HSE06 run on Mg3SSe2 (100) (Immm), 5.7 Å film finished: calculated band gap Eg = 1.2 eV
LDA run on SnPb5Se8 (C2/m) finished: calculated band gap Eg = 0.0 eV
PBEsol run on intermetallic Ti5Ru3 (110) (P4/mmm), 8.6 Å film finished: calculated band gap Eg = 0.0 eV
PBEsol run on SrAu2Ge2 (P4/nmm), (110) surface, 8.9 Å film finished: calculated band gap Eg = 0.0 eV
PBEsol run on intermetallic Ni2AuIn2 (100) (P4/mbm), 3.4 Å film finished: calculated band gap Eg = 0.0 eV
PBEsol run on TaWMo3 (Cm), (010) surface, 4.5 Å film finished: calculated band gap Eg = 0.0 eV
HSE06 run on cerium oxide CeO (Fm-3m), (001)-oriented surface, 7.4 Å film finished: calculated band gap Eg = 0.0 eV
HSE06 run on CdAlSbS (11-20) (R3m), 4.3 Å film finished: calculated band gap Eg = 2.9 eV
LDA run on Ga2SeTe2 (010) (Cc), 10.5 Å film finished: calculated band gap Eg = 0.8 eV; vs experimental value: bulk Ga2SeTe2 (defect zincblende with ordered vacancy planes, F-43m): band gap 1.22 eV (optical transmission and reflectance)
r2SCAN+rVV10 run on cesium gold selenide CsAuSe3 (C2/c), (110)-oriented surface, 11.0 Å film finished: calculated band gap Eg = 1.6 eV
HISS run on Cu2O (P43212) finished: calculated band gap Eg = 1.7 eV; vs experimental value: Cu2O (cuprite, Pn-3m): band gap 2.2 eV
r2SCAN+D3(BJ)-ATM run on magnesium cadmium telluride MgCd5Te6 (Cm), (010)-oriented surface, 13.7 Å film finished: calculated band gap Eg = 1.9 eV
HSE06 run on InGa2P2Sb (Imm2), (010) surface, 6.2 Å film finished: calculated band gap Eg = 0.0 eV
HSE12s run on Ca3SnPb2Hg3O6Cl6 (Cm) finished: calculated band gap Eg = 3.3 eV
HSE06 run on Sc3As2S, (010) thin film, about 8 Å thick, with Ga for the outermost Sc finished: calculated band gap Eg = 0.0 eV
HSE12s run on intermetallic MnFe7 (100) (Cmmm), 4.2 Å film finished: calculated band gap Eg = 0.0 eV